First-principles data

Fe5Ga2Ge in I4/mmm, no. 139 | SevenNet-0 (machine-learned potential) (remark: without LO-TO splitting) | highest optical phonon frequency at Γ: 253 1/cm
Ce2Pt4ZnPb3 in P-4m2, no. 115 | PET-OMat-S (machine-learned potential) (remark: without LO-TO splitting) | highest optical phonon frequency at Γ: 164 1/cm
GaBPAs in R3m, no. 160, (0001) plane strained biaxially by +2.4% | LDA (remark: without LO-TO splitting) | highest optical phonon frequency at Γ: 720 1/cm
TaAl6 in C2/m | r2SCAN (remark: without LO-TO splitting) | highest optical phonon frequency at Γ: 342 1/cm
Co5Al6 in Immm | PBEsol (remark: without LO-TO splitting) | highest optical phonon frequency at Γ: 405 1/cm
Cd2ZnSe2Te in I-4m2, no. 119 | PBEsol (remark: without LO-TO splitting) | highest optical phonon frequency at Γ: 196 1/cm
V2Co3Pt in C2, no. 5 | PET-OMat-S (machine-learned potential) (remark: without LO-TO splitting) | highest optical phonon frequency at Γ: 300 1/cm
Sc3PtMn2 in P4/mmm | MACE-MPA-0 (machine-learned potential) (remark: without LO-TO splitting) | highest optical phonon frequency at Γ: 208 1/cm
BaSrHf2O6 in I-42m, no. 121 | SevenNet-l3i5 (machine-learned potential) (remark: without LO-TO splitting) | highest optical phonon frequency at Γ: 790 1/cm
BaPb5ZrO8 in Immm | MACE-MPA-0 (machine-learned potential) (remark: without LO-TO splitting) | highest optical phonon frequency at Γ: 530 1/cm
wurtzite CdO in P63mc, no. 186 | AM05 (remark: without LO-TO splitting) | highest optical phonon frequency at Γ: 432 1/cm [experiment: CdO (rocksalt, Fm-3m): highest zone-centre phonon 262 cm⁻¹ (infrared measurements)]
Ta3CdN in Cmcm, no. 63 | PBEsol (remark: without LO-TO splitting) | highest optical phonon frequency at Γ: 696 1/cm
Hf2TaTiO8 in C222 | PET-OMat-S (machine-learned potential) (remark: without LO-TO splitting) | highest optical phonon frequency at Γ: 807 1/cm
Pd2Pt3Ni2 in I4mm, no. 107 | PET-OMat-S (machine-learned potential) (remark: without LO-TO splitting) | highest optical phonon frequency at Γ: 249 1/cm
CoMoSe4 in P2/c | PBEsol (remark: without LO-TO splitting) | highest optical phonon frequency at Γ: 290 1/cm
B2NP, 2D form | GFN1-xTB (tight binding) (remark: without LO-TO splitting) | highest optical phonon frequency at Γ: 1087 1/cm
Fe3In in Fm-3m, no. 225 | PBEsol (remark: without LO-TO splitting) | highest optical phonon frequency at Γ: 263 1/cm
CH3N3O2Se in P-1, at 6 GPa | PET-OMat-S+D3(BJ) (machine-learned potential) (remark: without LO-TO splitting) | highest optical phonon frequency at Γ: 3153 1/cm
Ta5Ga2C3 in R-3m, no. 166 | PET-OMat-S (machine-learned potential) (remark: without LO-TO splitting) | highest optical phonon frequency at Γ: 664 1/cm
Zr6PtAl2 in P-62m, no. 189 | MACE-MPA-0 (machine-learned potential) (remark: without LO-TO splitting) | highest optical phonon frequency at Γ: 234 1/cm
TaRuCoAl in Pmmm | PBEsol (remark: without LO-TO splitting) | highest optical phonon frequency at Γ: 372 1/cm
Fe6Pt5Ni in Immm | EAM (force field) (remark: without LO-TO splitting) | highest optical phonon frequency at Γ: 246 1/cm
Ta3V2CN4 in P3m1, no. 156 | PET-OMat-S (machine-learned potential) (remark: without LO-TO splitting) | highest optical phonon frequency at Γ: 675 1/cm
SnCu2Zn3O6 in P31m, no. 157 | PBEsol (remark: without LO-TO splitting) | highest optical phonon frequency at Γ: 576 1/cm